Computed values

| Compound | Symmetry | System | Theory | Remark | Valence band maximum below the vacuum level [eV] | experimental value |
|---|---|---|---|---|---|---|
| hafnium tin oxide (HfSnO$_4$) | Cmmm, orthorhombic | (100) facet, 13.5 Å thin film | optB88-vdW | - | 7.78 | - |
| polar orthorhombic O$_2$Zr | - | (100) facet, 10.5 Å thin film | PBEsol | - | 7.34 | - |
| GeN$_2$Zn | R3m, rhombohedral | (11-20) facet, 6.4 Å thin film | PBE+D3 | - | 5.51 | - |
| BiSb$_3$Se$_4$Te$_2$ | Pm, monoclinic | ultrathin sheet, 1 ML | PBE+D3(BJ) | - | 5.50 | - |
| rhodium oxide (Rh$_2$O$_3$) | R-3c, rhombohedral | (0001) facet, 9.2 Å thin film | PBE0@PBE | - | 6.43 | - |
| ZrGeO4 | Cmmm | (100) surface, 6.5 Å film | PBE | - | 7.73 | - |
| Bi$_2$GeTe$_4$ | R-3m, rhombohedral | ultrathin sheet, 2-layer slab | LDA | - | 4.91 | - |
| indium scandium oxide (InScO$_3$) | C2/m, monoclinic | (001) facet, 19.9 Å thin film | PBE | - | 6.37 | - |
| scandium indium telluride (ScIn$_3$Te$_4$) | - | (100) thin film, about 8 Å thick, with selenium in place of the outermost tellurium | PBE | - | 5.41 | - |
| ClHf$_2$PS$_2$ | Pm, monoclinic | ultrathin sheet, 4-layer slab | r2SCAN | doubtful | 5.61 | - |
| In2GaAsP2 | Cc | (010) surface, 18.5 Å film | r2SCAN | - | 5.35 | - |
| wurtzite OZn | P6$_3$mc, hexagonal | (10-10) facet, 11.2 Å thin film | LDA | - | 6.20 | ionisation energy = 7.82 eV ((10-10) face) |
| ordered SnSe$_{1.25}$S$_{0.75}$ | Cm, monoclinic | ultrathin sheet, 1 ML | PBE | doubtful | 6.14 | - |
| sodium lead oxide (Na$_6$PbO$_5$) | I4mm, tetragonal | (100) facet, 11.7 Å thin film | PBEsol+D3(BJ) | - | 3.67 | - |
| zinc blende GaSb | - | (110) facet, 10.7 Å thin film | LDA | - | 4.67 | ionisation energy = 4.76 eV (single crystal, (110) face, photoelectric threshold) |
| ordered MgS$_{0.5}$Se$_{0.5}$ | P3m1, trigonal | (11-20) facet, 6.2 Å thin film | PBE | - | 6.09 | - |
| SnSi5 | P3m1 | (11-20) surface, 7.9 Å film, hydrogen-capped | r2SCAN | - | 4.83 | - |
| ordered In$_{0.5}$Al$_{0.5}$Sb | R3m, rhombohedral | (11-20) facet, 9.1 Å thin film | PBEsol | - | 4.80 | - |
| β-AlGaO$_3$ | - | (100) facet, 5.9 Å thin film | PBEsol | - | 7.22 | - |
| ordered MoSe$_{1.75}$S$_{0.25}$ | R3m, rhombohedral | ultrathin sheet, 1 ML | r2SCAN+D3(BJ) | doubtful | 5.53 | - |
| TiCoBi intermetallic | F-43m, cubic | (110) facet, 6.3 Å thin film | LDA | - | 4.41 | - |
| fluorite CdF$_2$ | - | (111) facet, 6.2 Å thin film | PBEsol | - | 8.25 | CdF2 (Fm-3m): ionisation energy = 11.7 eV (photoemission threshold, Ar-sputtered and annealed surface, UPS) |
| ordered Ge$_{0.5}$Si$_{0.5}$O$_2$ | Pc, monoclinic | (010) facet, 21.4 Å thin film | PBE | - | 8.00 | - |
| Y2ScGaN4 | Cm | (010) surface, 6.5 Å film | PW91 | - | 2.94 | - |
| HgZn4Se4Te | Imm2 | (100) surface, 4.2 Å film | AM05 | - | 5.53 | - |
| gallium selenide (Ga$_2$Se$_3$) | P6$_1$22, hexagonal | (0001) facet, 9.6 Å thin film | PBEsol | - | 5.82 | - |
| As$_3$BIn$_2$ | Imm2, orthorhombic | (100) facet, 5.9 Å thin film | r2SCAN | - | 5.05 | - |
| ordered Hf$_{0.5}$Zr$_{0.5}$O$_2$ | - | (010) thin film, film thickness ~10 Å, plane indexed on the ordered lattice, S replacing the outermost O atoms | r2SCAN | - | 7.27 | - |
| BInNP | P3m1, trigonal | (11-20) facet, 10.1 Å thin film | r2SCAN | - | 4.71 | - |
| h-ScN | P63/mmc | (11-20) surface, 5.5 Å film | LAK | - | 3.40 | - |
| AsB$_2$Sb | R3m, rhombohedral | (11-20) facet, 7.1 Å thin film | PBE | - | 4.96 | - |
| 2H-GaP | - | (10-10) facet, 16.8 Å thin film | PBE+D3(BJ) | - | 5.21 | GaP (F-43m): ionisation energy = 6.05 eV |